Calculated properties

1. orthorhombic Ta3Ge2Si4 (C222): OFR2 (remark: doubtful: it includes the strain energy of another functional's geometry) ΔHf -0.35 eV atom⁻¹
2. trigonal intermetallic Y3Ag2Al (P-3m1): GAM (remark: doubtful: it includes the strain energy of another functional's geometry) ΔHf -0.17 eV atom⁻¹
3. SrPdO3 (P63mc): SevenNet-0 (machine-learned potential) ΔHf -1.37 eV atom⁻¹
4. monoclinic CsRbYInO4 (P2/m): r²SCAN ΔHf -2.28 eV atom⁻¹
5. trigonal ZrW3S7Se (P3m1): optB88-vdW ΔHf -0.94 eV atom⁻¹
6. hexagonal WMo2Se2Te4 (P-6m2): optB88-vdW (remark: doubtful: it includes the strain energy of another functional's geometry) ΔHf -0.26 eV atom⁻¹
7. monoclinic CsCl2 (cesium chloride) (C2/m): HSE ΔHf -1.43 eV atom⁻¹
8. orthorhombic Li3IrO4 (lithium iridium oxide) (Cmmm): HSE (remark: not the ground state) ΔHf -1.52 eV atom⁻¹
9. Ag2ZnSnSTe3 (Cm): PET-OMat-S (machine-learned potential) ΔHf -0.25 eV atom⁻¹
10. cubic Co2Si (cobalt silicide) (Fm-3m): r²SCAN ΔHf -0.04 eV atom⁻¹ [experimental value: Co2Si (Pnma): formation enthalpy -115 kJ/mol, or -0.399 eV/atom (298 K)]
11. monoclinic CaAg2SiSTe3 (Cm): BEEF-vdW ΔHf -0.52 eV atom⁻¹
12. tetragonal ScZr2Si (scandium zirconium silicide) (I-4m2): GGA-PBEsol ΔHf -0.39 eV atom⁻¹
13. tetragonal MgCu2SnTe4 (magnesium copper tin telluride) (I-42m): r²SCAN ΔHf -0.39 eV atom⁻¹
14. tetragonal intermetallic FeAu (P4/nmm): HSE ΔHf -0.03 eV atom⁻¹
15. orthorhombic HfZr2TiN2 (hafnium zirconium titanium nitride) (Amm2): LDA (remark: doubtful: it includes the strain energy of another functional's geometry) ΔHf -1.68 eV atom⁻¹
16. monoclinic Mn6Bi3SeS2 (C2/m): optB88-vdW (remark: doubtful: it includes the strain energy of another functional's geometry) ΔHf -0.04 eV atom⁻¹
17. trigonal Ta4Zr2C3 (tantalum zirconium carbide) (P31m): AM05 ΔHf -0.59 eV atom⁻¹
18. tetragonal intermetallic Ba2SrNa (P4mm): GGA-PBEsol ΔHf 0.03 eV atom⁻¹
19. MgAg2SnSe4 (I-42m): HSE ΔHf -0.60 eV atom⁻¹
20. hexagonal intermetallic Zr2CdZn6 (P6/mmm): HSE (remark: doubtful: it includes the strain energy of another functional's geometry) ΔHf -0.19 eV atom⁻¹
21. tetragonal intermetallic RhNiHg2 (P4/mmm): MACE-MPA-0 (machine-learned potential) (remark: doubtful: it relaxed to a cell whose proportions differ from the given one's by over 8%) ΔHf 0.20 eV atom⁻¹
22. tetragonal NaAlVO4 (sodium aluminum vanadium oxide) (I-4): LDA ΔHf -2.66 eV atom⁻¹
23. rhombohedral intermetallic Ta2CrMn3 (R-3m): vdW-DF-cx ΔHf -0.22 eV atom⁻¹
24. rhombohedral intermetallic Pd2In (R3m): LDA ΔHf -0.25 eV atom⁻¹ [experimental value: Pd2In (Pnma): formation enthalpy -181.2 kJ/mol, or -0.6261 eV/atom (powder, 320 K, liquid-tin solution calorimetry)]